DFT results

We ran DFT-r2SCAN on ilmenite-type magnesium metagermanate (-1.5% [1-100] uniaxial strain, lateral dimensions fixed) and found that its calculated bandgap is 4.94 eV. In the lab, unstrained MgGeO3 (Pbca) shows an optical gap of 5.68 eV (polycrystal, 295 K, diffuse reflectance).

We ran M06-SX on B5AlP5As (P3m1) (-3% uniaxial strain along [11-20]) and found that its calculated bandgap is 0.00 eV.

When trigonal Ge2Bi2Te5 is calculated with rev-vdW-DF2, the calculated bandgap is 0.54 eV.

When Ag1 Ir1 Ni1 Rh1 (Cmm2) is calculated with BLYP, the calculated bandgap is 0.00 eV.

We ran RS-DDH on Li2Ga2SiS6 (Cc) (on the lattice of Li2In2SiS6) and found that its calculated bandgap is 4.12 eV.

When Al1 Cu1 O3 Zn1 (P3m1) is calculated with HSE06+D3(BJ), the calculated bandgap is 1.65 eV.

When Ag2HfCl6 (R-3) is calculated with GW (G0W0@r2SCAN), the calculated bandgap is 5.22 eV.

When PbSn2ZnSe4 (Pmm2) is calculated with DFT-HSE06, the calculated bandgap is 0.00 eV.

We ran HSE06+D3 on C10H8N2 (P2_1/c) (+3% [001] uniaxial strain, lateral dimensions fixed) and found that its calculated bandgap is 4.23 eV.

When rhombohedral graphite (C) (R-3m) (-1.5% uniaxial strain along [11-20]) is calculated with DFT (LDA), the calculated bandgap is 0.00 eV. Experiment gives unstrained C (diamond, Fd-3m) a band gap of 5.47 eV (300 K).

When Ag1 Pt1 Sr2 (R3m) is calculated with DFT-r2SCAN, the calculated bandgap is 0.00 eV.

When Mg1 Se2 Zn1 (R3m) ((10-10) plane strained biaxially by +2.4%) is calculated with SCAN, the calculated bandgap is 1.88 eV.

We ran DFT-HSE06 on bismuth tungsten oxide (Bi2WO6) (Aea2) and found that its calculated bandgap is 3.54 eV.

We ran HSEsol on In2 Mg3 O6 (R3m) and found that its calculated bandgap is 2.89 eV.

When Al5 Cu2 Ir2 Ni1 (Cm) ((010) plane strained biaxially by +1.5%) is calculated with DFT-PBEsol, the calculated bandgap is 0.00 eV.

We ran HSE03 on LaCoPtSi2 (P4/nmm) and found that its calculated bandgap is 0.00 eV.